PET-OMat-S (machine-learned potential) predicts that B3N2P (space group I-4m2, No. 119) (at 10 GPa) has an average lattice thermal conductivity at room temperature of 216.1 W/(m·K), a κL perpendicular to c at room temperature of 250.8 W/(m·K) and a directionally averaged lattice thermal conductivity at room temperature without isotope scattering of 239.5 W/(m·K).
vdW-DF-cx gives BeHgZn3S3Te2 (space group Cm) (remark: doubtful: it includes the strain energy of another functional's geometry) a formation energy per atom of -0.53 eV atom⁻¹.
PBEsol predicts that Cu3Se2 (space group R32, No. 155) has a DOS within ~0.4 eV of EF of 0.643 states/eV per atom and a highest zone-center phonon frequency of the computed cell of 216.7 1/cm.
PBEsol+SOC predicts that AsRhTi (space group F-43m, No. 216) has a me* of 0.59 m0.
PBEsol predicts that Be4CdS5 (space group I-4m2, No. 119) has a θD^el of 507.8 K.
r2SCAN predicts that ordered In0.375Ga0.625As (space group P3m1, No. 156) (on the lattice of In3Ga5Sb8) has a mean NN distance of 2.690 Å and an average nearest-neighbor distance at the 4-coordinate As site of 2.728 Å.
MACE-MPA-0 (machine-learned potential) predicts that Zr4CuAg (space group P4/mmm) has a lowest zone-center optical phonon frequency (negative if imaginary) of 73.05 1/cm.
r2SCAN predicts that GePSrZn2 (space group I4mm, No. 107) has a formation energy per atom of -0.50 eV atom⁻¹.
PBEsol predicts that Cs2HgPo2 (space group C2/m) (+1.5% uniaxial strain along [001]) has a longest Po–neighbour distance in the first coordination sphere of 2.715 Å and an average transverse strain of -0.581 %.
PET-OMat-S (machine-learned potential) gives delafossite CoO2Pt (-1.5% biaxial strain in the (10-10) plane) a strain energy of 7.537 meV atom⁻¹ and an average in-plane normal stress (+ tensile, − compressive) of -7.801 GPa.
Experiment gives MgWO4 (P2/c) a band gap of 4.06 eV (wolframite, monoclinic). r²SCANh gives huanzalaite (magnesium wolframate) a calculated VBM–CBM gap of 4.70 eV.
PET-OMAD-S (machine-learned potential) predicts that half-Heusler RhSnTa (remark: without LO-TO splitting) has a highest optical phonon frequency at Γ of 229 1/cm.